Compound, Space group, Case, experiment, Theory, Volume per atom [Å³/atom]
ordered RbTe0.75Se0.25, Pm, +1.5% equibiaxial strain in (001), -, PET-OMAD-S+D3(BJ) (machine-learned potential), 33.8
lead aluminum sulfide (PbAl2S4), I422, -, -, PET-MAD-S 1.6 (machine-learned potential), 23.2
Cr4AuGeC2, P-6m2, -, -, rMS-RPBEl, 11.3
La4AsS7, P-4m2, -, -, HSE06, 22.7
B6PN3Sb2, P3m1, -, -, GAM, 10.3
beryllium telluride (BeTe), F-43m, +1.2% axial strain in the [110] direction, -, GFN1-xTB (tight binding), 21.6
AlGaS2Se, Cmc21, -0.8% biaxial strain in the (010) plane, -, r2SCAN+D3(BJ), 20.3
lithium uranium oxide (Li6UO6), R-3m, +2% axial strain in the [1-100] direction, unstrained Li6UO6 (R-3m): volume = 11.35 Å³/atom (diffraction), MACE-MPA-0 (machine-learned potential), 12.0
molybdenum cobalt nickel silicide (Mo3Co2NiSi3), P3m1, +2% axial strain in the [1-100] direction, -, r2SCAN+rVV10, 14.1
Ca2Ni2GaSn3 intermetallic, Cm, at 0.5 GPa, -, HSE12s, 20.6
hafnium zirconium sulfide (HfZr2S6), P-31m, -, -, MACE-MPA-0+D3(BJ) (machine-learned potential), 21.9
NbRuCo intermetallic, P63/mmc, -, -, PBEsol, 13.4
BeSe2, Pa-3, at 2 GPa, -, HSE06, 16.6
rutile VO2, P42/mnm, +0.75% axial strain in the [110] direction, unstrained VO2 (P42/mnm): volume = 9.77 Å³/atom (diffraction), r²SCAN, 9.8
h-BN, P63/mmc, -, volume = 9.04 Å³/atom (diffraction), rev-vdW-DF2, 8.9
barium iridium aluminum oxide (BaIrAlO6), P-31c, -, -, N12, 14.1
manganese cobalt silicide (Mn3Co4Si), P4/mmm, -, -, SOGGA, 10.9
scandium aluminum niobium oxide (Sc2AlNbO7), Cm, -, -, optPBE-vdW, 13.4
Sr4Te3, R-3m, -, -, LDA, 37.8
titanium vanadium germanide (TiVGe4), F222, +0.8% equibiaxial strain in (001), -, r²SCAN, 15.3
Mg7Zn, P-6m2, +1% uniaxial strain along [1-100], -, BEEF-vdW, 21.9
V2Ru3Ir3, R-3m, -, -, r²SCAN, 13.6
gallium aluminum carbide (GaAl2C), P63/mmc, -, -, rMS-RPBEl, 13.6
tantalum tungsten nitride (Ta5W3N6), C2/m, -, -, r²SCAN, 11.4